Ni10ZnP3 (P-3m1): theory against experiment

Volume
- experiment: 11.34 Å³/atom (diffraction)
- calculated, r2SCAN: 10.97 Å³/atom